DFT results

formula & space group & system & theory & remark & result & experiment \\
\hline
Mg3Cu3S4Te2 & P3m1, trigonal & P = 1 GPa & MS-PBEl & - & density of states within about 0.4 eV of the Fermi level 0.576 states/eV per atom & - \\
KLa2NbO6 & C2/m, monoclinic & - & HSE06+BSE & doubtful & binding energy of the lowest direct exciton 0.868 eV; energy of the lowest bright exciton 4.477 eV; refractive index at 589 nm with excitons 2.076 & - \\
Sr2SnO4 & Cmce, orthorhombic & P = 10 GPa & r2SCANh+SOC & - & calculated smallest direct gap 5.335 eV & Sr2SnO4 (Cmce) at ambient pressure: optical gap 4.6 eV (roughly, at an unstated temperature, by optical absorption) \\
RhAl3S6 & R-3 & +0.8% uniaxial strain along [0001] & r2SCAN & - & lattice constant a 5.997 Å; lattice constant c 16.95 Å; density 3.549 g/cm³; mean distance to the nearest neighbour 2.384 Å; shortest distance from S to its first shell of neighbours 2.379 Å; longest distance from S to its first shell of neighbours 2.444 Å & - \\